Calculated properties

PET-OMat-S (machine-learned potential) predicts that orthorhombic Co<sub>3</sub>Al<sub>2</sub>Ge<sub>2</sub> (Immm, #71) has a bulk modulus B of 146 GPa.
r²SCAN predicts that GaAl2Sb3 (C222) (remark: without LO-TO splitting) has a highest phonon wavenumber at q = 0 (without LO–TO splitting) of 334 cm^-1.
GGA-PBEsol predicts that trigonal YZr<sub>2</sub>N<sub>3</sub> (P-3m1, #164) has an atomic volume of 12 A^3/atom.
PBEsol+DMFT gives tetragonal PtNi<sub>5</sub> (P4/mmm, #123) (fixed CoNi<sub>5</sub> cell) a largest screened d-shell local moment in the paramagnetic phase of 0.307 Bohr magnetons, a max. d-shell μ<sub>inst</sub> of 1.045 Bohr magnetons and a quasi-particle mass in units of the bare band mass of 2.010.
TM gives tetragonal CrFe<sub>4</sub> (I4/mmm, #139) (remark: doubtful) a net spin moment of 1.6 Bohr magnetons per atom.
LDA predicts that monoclinic ordered Mo<sub>0.75</sub>W<sub>0.25</sub>S<sub>0.25</sub>Se<sub>1.75</sub> (Pm, #6) (remark: doubtful: it includes the strain energy of another functional's geometry) has a formation energy of -0.7 eV/atom.
GGA-PBEsol gives trigonal NiAuPb<sub>2</sub> (P-3m1, #164) a density of states N(E) averaged over approximately E<sub>F</sub> ± 0.2 eV of 0.567 states/eV per atom, a Fermi velocity averaged over the Fermi surface of 6.760 10⁵ m/s, an arithmetic mean of the Voigt and Reuss shear moduli of 27.57 GPa, a Young's modulus (Voigt–Reuss–Hill average) of 74.55 GPa, a C<sub>11</sub> of 109.3 GPa and a C<sub>12</sub> of 60.71 GPa.
r²SCAN gives tetragonal Ru<sub>4</sub>RhAl<sub>5</sub> (P4/mmm, #123) an atomic volume of 13 A^3/atom.
GGA-PBEsol predicts that β-digallium triselenide ((010)-plane biaxial strain: +4.5%, cell clamped out of plane) (remark: doubtful) has an average electronic part of the relative permittivity of 8.117 and a mean long-wavelength refractive index of 2.849. Experimentally, unstrained Ga2Se3 (F-43m) has a refractive index of 2.7 (Wemple-DiDomenico fit to the index from reflectance below the gap). Experimentally, unstrained Ga2Se3 (phase not stated) has an electronic permittivity of 8.9.
rSCAN predicts that hexagonal Zr<sub>6</sub>PdSi<sub>2</sub> (P-62m, #189) has an atomic volume of 20 A^3/atom.
GGA-PBEsol predicts that tetragonal HfMnGa (I4mm, #107) has a min. optical phonon freq. at Γ (imag. as negative) of 166.2 cm^-1.
GGA-PBEsol gives orthorhombic molybdenum diphosphide (Cmc2<sub>1</sub>, #36) (uniaxial [100] strain of -0.5%) an atomic volume of 14 A^3/atom.
GGA-PBEsol gives orthorhombic ruthenium monosilicide (Cmcm, #63) (fixed PtSi cell) a calculated bandgap energy of 0.0 eV. In the lab, unstrained RuSi (P213) shows a band gap of 0.26 eV (electrical transport).
LDA gives C2INO (P-1) an atomic volume of 19 A^3/atom.
r2SCAN+D4 gives SrCa3O4 (Pm-3m) an atomic volume of 15 A^3/atom.
TM gives cubic ordered Hf<sub>0.5</sub>Zr<sub>0.5</sub>Co<sub>2</sub> (F-43m, #216) a density of states N(E) averaged over approximately E<sub>F</sub> ± 0.2 eV of 1.306 states/eV per atom.
r²SCAN gives Nb6TiPt (Pm-3) a formation energy of -0.2 eV/atom.
GGA-PBEsol gives rhombohedral ordered AlAs<sub>0.75</sub>Sb<sub>0.25</sub> (R3m, #160) (fixed Ga<sub>4</sub>As<sub>3</sub>Sb cell) (remark: without LO-TO splitting) a highest phonon wavenumber at q = 0 (without LO–TO splitting) of 379 cm^-1.
HSE gives Sc3C (R-3c) a calculated bandgap energy of 0.0 eV.
GGA-PBEsol predicts that trigonal NbV<sub>2</sub>RuN<sub>4</sub> (P3m1, #156) (remark: doubtful) has an ab-plane electron-phonon resistivity at 300 K of 101.7 μΩ·cm, a phonon contribution to the c-axis resistivity at 300 K of 399.0 μΩ·cm, a total EPC strength λ of 1.425 and an electron mean free path at 300 K of 1.104 nm.
M11 predicts that CABB double perovskite (biaxially strained by +1% in the (001) plane) has a calculated bandgap energy of 6.8 eV. In the lab, unstrained Cs2AgBiBr6 (Fm-3m) shows a band gap of 2.3 eV (indirect).
GGA-PBEsol predicts that In2AlGaSe4 (C2) has an atomic volume of 27 A^3/atom.
MACE-MPA-0 (machine-learned potential) gives tetragonal BaSrCuO<sub>2</sub>Se (I4/mmm, #139) a formation energy of -1.8 eV/atom.
HSE06+D3 predicts that Ga2TeSe (R3m) has a calculated E<sub>g</sub>^dir of 1.359 eV. As measured, GaTe0.5Se0.5 (alloy, monoclinic, C2/m) has a band gap of 1.8 eV (nanostructure, photoluminescence).